Simulation summary

crystal & symmetry & system & lab value & theory & remark & result \\
\hline
F₆FeNa₂Zn & C2/m, No. 12 & (1,1) superlattice & - & DFT-r2SCAN & - & magnetization M 0.40 μB per atom \\
CoInNiPdSb & Pmm2, No. 25 & (1,1) superlattice & - & GAM & - & magnetization M 0.17 μB per atom \\
niobium diselenide & P6₃mc, No. 186 & - & NbSe2 (P-6m2): volume = 22.24 Å³/atom (diffraction) & rev-vdW-DF2 & - & V/N 21.9 Å3/atom \\
AuCuNi₄ & P3̄m1, No. 164 & (1,1) superlattice & - & SevenNet-l3i5 (machine-learned potential) & - & elastic tensor component C44 45.52 GPa; Poisson's ratio (Hill) 0.347; polycrystalline longitudinal elastic wave velocity v_l 4.225 km s⁻¹; polycrystalline shear wave velocity 2.046 km s⁻¹; Debye temperature from elastic constants 295.2 K \\
Au₂CaSn₂ & C2/m, No. 12 & - & - & DFT-PBEsol & - & near-Fermi-level density of states (DOS, window half-width ≈ 0.4 eV) 0.361 states/eV per atom; arithmetic mean of the Voigt and Reuss shear moduli 19.06 GPa; Young's modulus (Voigt–Reuss–Hill average) 52.53 GPa; Γ-point frequency of the computational cell's topmost phonon branch 168.5 cm-1; Poisson's ratio (Hill) 0.378; polycrystalline longitudinal elastic wave velocity v_l 3.229 km s⁻¹ \\
GePd₄Si & P4/mmm, No. 123 & - & - & mTASK & - & near-Fermi-level density of states (DOS, window half-width ≈ 0.4 eV) 0.354 states/eV per atom \\
SSeSr₄Te₂ & Pmm2, No. 25 & - & - & MS1 & - & reciprocal of the direction-averaged inverse hole effective mass 0.478 m_e \\
AlMoNbW & P4/mmm, No. 123 & (1,1) superlattice & - & DFT-r2SCAN & - & theoretical density 10.36 g/cm3; mean distance to the closest neighbouring atom 2.755 Å; lattice parameter a 4.327 Å; lattice parameter c 6.842 Å; average nearest-neighbor distance around W (CN = 14) 2.941 Å; average nearest-neighbor distance around Mo (CN = 14) 2.937 Å \\
ZrScAl & P3m1 & 2 + 2 superlattice & - & MACE-MPA-0 (machine-learned potential) & - & V/N 20.7 Å3/atom \\
BiNi₄Sb₂Sn & Pmm2, No. 25 & (1,1) superlattice & - & DFT-r2SCAN & - & enthalpy of formation -0.03 eV atom⁻¹ \\
Al₂As₂GaInSb₂ & P222, No. 16 & (2,2) superlattice & - & PET-OMAD-S (machine-learned potential) & - & enthalpy of formation 0.00 eV atom⁻¹ \\
CdMgTe₂ & P4/mmm, No. 123 & (1,1) superlattice & - & r2SCAN-L & - & optical reflectivity at a wavelength of 589 nm 35.47 %; optical constant n at 589 nm 3.883; extinction coefficient κ (λ = 589 nm) 0.477; optical constant n at 193 nm 1.455; extinction coefficient κ (λ = 193 nm) 2.315 \\
AlCu₂O₄Sc & R3̄m, No. 166 & (1,1) superlattice & - & MACE-MPA-0+D3(BJ) (machine-learned potential) & - & enthalpy of formation -2.30 eV atom⁻¹ \\
AlNiTcTi & F4̄3m, No. 216 & - & - & DFT-PBEsol & - & enthalpy of formation -0.54 eV atom⁻¹ \\
Nb₄S₃Se₃ & P1̄, No. 2 & (2,2) superlattice & - & DFT-PBEsol & - & enthalpy of formation -1.07 eV atom⁻¹ \\
Ba2CuZn4Ge3 & P-4m2 & - & - & DFT (LDA) & - & V/N 19.6 Å3/atom \\
Ba₄GeP & P4/mmm, No. 123 & - & - & DFT-HSE06 & - & V/N 40.4 Å3/atom \\
Ir₂Rh₂TaTiZn₂ & P4̄m2, No. 115 & (2,2) superlattice & - & DFT-PBEsol & doubtful: the average over energy may be far from the value at the Fermi level itself, and can even change the other way & near-Fermi-level density of states (DOS, window half-width ≈ 0.4 eV) 0.316 states/eV per atom \\
LuY & P3̄m1, No. 164 & (2,2) superlattice & - & optB88-vdW & - & near-Fermi-level density of states (DOS, window half-width ≈ 0.4 eV) 1.628 states/eV per atom \\
BiNiSbSn & Pm, No. 6 & (1,1) superlattice & - & DFT-PBEsol & - & V/N 28.7 Å3/atom \\
CoFe₃NiPd & Pm, No. 6 & - & - & DFT-r2SCAN & - & magnetization M 1.89 μB per atom \\
NbS2H & R3m & - & - & SCAN+rVV10 & - & enthalpy of formation -1.03 eV atom⁻¹ \\
Ag₄Ba₂GeSiZn₂ & Pmn2₁, No. 31 & (2,2) superlattice & - & PET-OMat-S (machine-learned potential) & doubtful: it relaxed to a cell whose proportions differ from the given one's by over 8% & compression modulus 51 GPa \\
BeCd2SSe2 & Imm2 & - & - & DFT-HSE06 & - & reciprocal of the direction-averaged inverse hole effective mass 0.354 m_e \\